Q: What does PBE give for SnSi2 in P3m1?
A: The volume per atom is 25.3 Å^3/atom.

Task: estimate the PBE result for rock-salt ScAs (+2% biaxial strain in the (001) plane).
Answer: volume per atom 21.4 Å^3/atom
Experimentally, unstrained ScAs (Fm-3m) has a volume of 20.39 Å³/atom (diffraction).

Q: What does PBEsol give for Rb2AuCuO2 in C2/m?
A: The volume per atom is 25.1 Å^3/atom.

Task: estimate the GFN1-xTB (tight binding) result for GaAs.
Answer: volume per atom 24.1 Å^3/atom
As measured, GaAs (F-43m) has a volume of 22.59 Å³/atom (diffraction).